## AgLiCdSiSe4 [I-4]
DFT (r2SCAN) results
volume: 25 A^3/atom

## Hg4Zn2Se3Te3 [Cm]
PET-MAD-S 1.6 (machine-learned potential) results
volume: 30 A^3/atom

## Ti2RuSi2 [P4/mbm]
PET-MAD-S 1.6 (machine-learned potential) results
volume: 14 A^3/atom

## MnNi2Ga3 [P4/mmm]
PET-OMat-S (machine-learned potential) results
volume: 13 A^3/atom

## W2IrRh5 [Amm2]
DFT (PBEsol) results
volume: 14 A^3/atom

## NbPd [C2/m]
DFT (PBEsol) results
volume: 16 A^3/atom

## TiTa2Si5Ge [C2]
PET-MAD-S 1.6 (machine-learned potential) results
volume: 14 A^3/atom

## Al4CN2S [I-42m]
DFT (PBEsol) results
volume: 13 A^3/atom

## Zr6RuTe2 [P-62m]
hybrid DFT (HSE06) results
volume: 21 A^3/atom

## Fe8Au [C2/m]
DFT (PBEsol) results
volume: 12 A^3/atom

## Co3Cu2Al8 [Cmmm]
PET-OMat-S (machine-learned potential) results
volume: 14 A^3/atom

## HfZr4Zn5 [P4/mmm]
DFT (r2SCAN) results
volume: 18 A^3/atom

## Mo6RhPb [Pm-3]
MACE-MPA-0 (machine-learned potential) results
volume: 16 A^3/atom

## Sr6Ca6SnSi5 [P-6]
DFT (PBEsol) results
volume: 30 A^3/atom

## TiMnCrO6 [P312]
DFT (r2SCAN) results
remark: not the ground state
volume: 10 A^3/atom

## PtSe [P4_2/m]
PET-OMat-S (machine-learned potential) results
volume: 20 A^3/atom

## SrNiF6 [R-3m]
hybrid DFT (HSE06) results
volume: 12 A^3/atom
experiment: volume = 12.02 Å³/atom (diffraction)

## W2MoSe3STe2 [Cm]
PET-OMAD-S+D3(BJ) (machine-learned potential) results
volume: 20 A^3/atom

## InSbTe2S [Cm]
SCAN+rVV10 results
volume: 30 A^3/atom

## Sr2HfZrO6 [P4/m]
DFT-LDA results
volume: 13 A^3/atom

## Ag3Au5Al6 [Amm2]
DFT (r2SCAN) results
volume: 16 A^3/atom

## BeCuAgCl4 [I-4]
PBEsol+U results
volume: 22 A^3/atom

## Pt3Al [Pm-3m]
MACE-MPA-0 (machine-learned potential) results
volume: 15 A^3/atom

## Nb4Ni3PtSi8 [I-42m]
PET-OMat-S (machine-learned potential) results
volume: 14 A^3/atom

## Ru5Rh [Cm]
DFT (PBEsol) results
volume: 13 A^3/atom

## BaW2O6 [C2/m]
DFT (PBEsol) results
volume: 15 A^3/atom

## Al6Te7Se [Pm]
rev-vdW-DF2 results
volume: 27 A^3/atom

## TiVN [P4/nmm]
DFT (r2SCAN) results
volume: 11 A^3/atom

## In5AlAsP3Sb2 [Pm]
SG4 results
volume: 28 A^3/atom

## TaMoTe4 [Pmn2_1]
r2SCAN+D3(BJ) results
volume: 26 A^3/atom

## CeTiGe [P4/nmm]
MACE-MPA-0 (machine-learned potential) results
volume: 22 A^3/atom

## Ir4Rh4Zn4AlIn3 [P-43m]
hybrid DFT (HSE06) results
volume: 15 A^3/atom